First-principles data

| Formula | Space group | Functional | Volume [Å³ per atom] | lab value |
|---|---|---|---|---|
| Hf$_{2}$Zr$_{3}$In$_{3}$ | P6$_{3}$/mcm | DFT-r2SCAN | 23 | - |
| Li$_{2}$SrSnTe$_{4}$ | I-42m | r²SCAN+rVV10 | 32 | - |
| SrAg$_{2}$S$_{2}$ | P-3m1 | DFT-r2SCAN | 22 | - |
| YMnSn$_{2}$ | Pbam | DFT-r2SCAN | 23 | - |
| (BrOF2)(PF6) | Pna21 | r²SCAN+rVV10 | 13 | - |
| half-Heusler ScPdSb | - | DFT-r2SCAN | 21 | - |
| HfTiO$_{4}$ | P2/c | r²SCAN+U | 11 | - |
| Ca$_{2}$Co$_{2}$Cl | P6$_{3}$/mmc | DFT-r2SCAN | 21 | - |
| Y$_{6}$MgSi$_{2}$Se$_{14}$ | P3 | DFT-r2SCAN | 24 | - |
| PbSnSe$_{2}$ | R-3m | DFT-r2SCAN | 28 | - |
| ZnVP$_{2}$S$_{6}$ | C2 | r²SCAN+rVV10 | 20 | - |
| Ba3PdIn2 | C2/c | DFT-r2SCAN | 38 | - |
| Fe$_{7}$Ti$_{5}$O$_{18}$ | P1 | r²SCAN+U | 11 | - |
| full-Heusler Fe$_{2}$VAl | - | DFT-r2SCAN | 11 | - |
| CaVSiO$_{5}$ | P2$_{1}$/c | DFT-HSE06 | 11 | - |
| Cr$_{5}$Si | Cmmm | DFT-r2SCAN | 12 | - |
| HgZn$_{2}$Te$_{2}$S | Cmc2$_{1}$ | r²SCAN+rVV10 | 27 | - |
| Ca$_{4}$AuGa$_{3}$ | Pmm2 | DFT-PBEsol | 25 | - |
| BCl$_{3}$ | P6$_{3}$/m | rev-vdW-DF2 | 25 | volume 26.21 Å³/atom (diffraction) |
| Ti6GaC3 | P21/m | DFT-r2SCAN | 13 | - |
| ZrFe6Ge4 | R-3m | DFT-r2SCAN | 14 | - |
| BaTa$_{6}$O$_{16}$ | Amm2 | DFT-r2SCAN | 13 | - |
| K$_{2}$Ga$_{2}$Sb$_{2}$O$_{7}$ | P-3m1 | DFT-r2SCAN | 18 | - |
| La$_{3}$Ni$_{2}$In$_{3}$ | C2/m | DFT-r2SCAN | 25 | - |
| Sc4Pt7Si2 | Pbam | DFT-r2SCAN | 16 | - |
| CdZn$_{4}$Se$_{5}$ | I-4m2 | r²SCAN+rVV10 | 24 | - |
| Li4Fe3GaO8 | R-3m | r²SCANh | 9 | - |
| Hg$_{2}$Cd$_{3}$SeS$_{4}$ | Imm2 | DFT-r2SCAN | 26 | - |
| SrAg$_{6}$Ge$_{2}$ | P4/mmm | DFT-r2SCAN | 20 | - |
| zinc-blende GaBi | - | r²SCAN+D4 | 32 | - |
| BiSb$_{3}$S$_{6}$ | P2$_{1}$/m | r²SCAN+rVV10 | 25 | - |
| MnFe$_{8}$ | I4/mmm | DFT-r2SCAN | 12 | - |